Calculated properties

## Al₂CaHfO₆ [Imm2], under 6 GPa pressure
HSE06@PBE results
calculated VBM–CBM gap: 6.06 eV

## ordered WS₀.₇₅Se₁.₂₅ [Pm], [010]–[001] shear strain: +3.6%
r²SCANh results
calculated VBM–CBM gap: 1.39 eV

## Na3ScF2Cl4 [I4/mmm]
PBE0 results
remark: doubtful: the step to a band edge, which was taken from another method's bands, may not hold here
calculated VBM–CBM gap: 6.51 eV

## Al₃AsP₂ [P3m1]
PBE0@PBE results
calculated VBM–CBM gap: 2.93 eV

## BaO₇Sn₂Zr [Imma], using the BaZrGe₂O₇ cell parameters
PBE results
calculated VBM–CBM gap: 3.06 eV

## BrCs₃I₂ [I4/mmm], -2.25% (001) biaxial strain, out-of-plane dimension fixed
B3LYP results
calculated VBM–CBM gap: 5.42 eV

## AsMgNa [P4/nmm], uniaxial strain ∥ [100]: -0.5%
HSE06 results
calculated VBM–CBM gap: 1.78 eV

## Se [P3121], +3% biaxial strain in the (0001) plane
PBE+D3(BJ) results
calculated VBM–CBM gap: 0.70 eV
experimental value: unstrained Se (hexagonal, P3121): band gap = 1.74 eV (300 K, direct)

## SC16 GaAs [Pa-3]
HSE06 results
calculated VBM–CBM gap: 0.00 eV
experimental value: GaAs (phase not stated): band gap = 1.4 eV (direct, absorption edge)

## Ca₃O₆W [R-3]
PBEsol results
calculated VBM–CBM gap: 3.38 eV
experimental value: Ca3O6W (P21/c): band gap = 3.6 eV (powder, diffuse reflectance)

## stannite CdCu₂Se₄Sn, under 2 GPa pressure
r2SCAN results
calculated VBM–CBM gap: 0.00 eV
experimental value: CdCu2Se4Sn (I-42m) at ambient pressure: band gap = 0.96 eV

## Y3Si2I [P-3m1]
r2SCAN results
calculated VBM–CBM gap: 0.00 eV

## BaSO3 [P21/m]
HSE06@PBE results
calculated VBM–CBM gap: 5.81 eV

## MgZnO2 [P-3m1]
HSE06@PBE results
calculated VBM–CBM gap: 3.75 eV
experimental value: Mg0.5Zn0.5O (alloy): band gap = 4.5 eV (film, metastable solid solution)

## TiSi2O6 [C2]
HSE06 results
calculated VBM–CBM gap: 5.96 eV

## AgIn [P4/mmm], -1% biaxial strain in the (100) plane
PBEsol results
calculated VBM–CBM gap: 0.00 eV

## Bi₅GaSe₄Te₅ [P3m1]
PBE+D3(BJ) results
remark: doubtful: the gap is so narrow that the bands may be crossed or inverted
calculated VBM–CBM gap: 0.08 eV

## eta-Hf3N2 [R-3m], +1% uniaxial strain along [0001]
RPBE results
calculated VBM–CBM gap: 0.00 eV

## MgO₃Si [R3c], uniaxial strain ∥ [0001]: +3%
GW (G0W0 from PBE) results
calculated VBM–CBM gap: 7.23 eV
experimental value: unstrained MgO3Si (enstatite, Pbca): band gap = 8.8 eV (300 K, normal-incidence specular reflectance)

## KLaO₆Ta₂ [P4/mmm], using the KLaV₂O₆ cell parameters
WC results
calculated VBM–CBM gap: 0.00 eV

## ordered CdSe₀.₅Te₀.₅ [P3m1]
PBEsol0 results
calculated VBM–CBM gap: 1.66 eV

## ordered Ge₀.₅Si₀.₅O₂ [Cmmm]
GW (G0W0 from LDA) results
calculated VBM–CBM gap: 5.02 eV

## AlB₃N₄ [C2/m]
LAK results
calculated VBM–CBM gap: 3.36 eV

## B2 ClCs
PBE results
calculated VBM–CBM gap: 5.03 eV
experimental value: band gap = 8.1 eV